| formula | symmetry | system | functional | result | experiment |
|---|---|---|---|---|---|
| trigonal GST147 | - | - | r2SCAN+rVV10 | ΔH_f -0.12 eV atom⁻¹ | formation enthalpy -135.32 kJ/mol (layered tetradymite-like, 298 K, silver-saturated, extrapolated from 455-505 K, EMF of galvanic cells) |
| Ga3Sr2 | Immm, no. 71 | - | r²SCAN | compression modulus 40 GPa | - |
| PbO | P4/nmm | - | HSE | computed direct gap E_g^dir 2.97 eV; bandgap calculated with spin–orbit coupling (SOC) 2.19 eV | smallest direct gap 2.84 eV (300 K, optical absorption), band gap 1.9 eV (tetragonal alpha-PbO, optical measurement) |
| YBiP2O8 | I-4m2, no. 119 | - | AFQMC on the volume (with the RPA's size correction) | bulk modulus from auxiliary-field quantum Monte Carlo 140 GPa; V_AFQMC 12.42 Å³/atom; relative AFQMC correction to the equilibrium volume -0.9 % | - |
| Ta2ZrB6 | P6/mmm, no. 191 | - | r²SCAN | cell volume per atom 9.5 Å³/atom | - |
| CuRuO4 | Cmmm | (131) surface | r²SCAN | surface energy 0.64 J m-2 | - |
| ikunolite (Bi4S3) | - | (0001) face | r2SCAN+rVV10 | surface energy 0.19 J m-2 | - |
| Lu2IrGe2 | C2/m | - | r²SCAN | theoretical density 11.69 g/cm3; formation energy ΔE_cp relative to the most competing phases -6 meV/atom; cohesive energy per atom 5.68 eV atom⁻¹; D(E_F) 0.36 per eV per atom | - |
| AgTlS | Pnma, no. 62 | - | HSE06+D3 | computed energy gap 1.22 eV | - |
| 2H-niobium(IV) selenide | - | - | r2SCAN+rVV10 | cell volume per atom 22.6 Å³/atom | volume 21.44 Å³/atom (diffraction) |
| wurtsalt ZrZnN2 | - | - | derived from DFT (r2SCAN) | starting DFT (r2SCAN) gap for G0W0 2.48 eV | - |
| AlNi4Ge3 | Cm, no. 8 | - | r²SCAN | cell volume per atom 13.1 Å³/atom | - |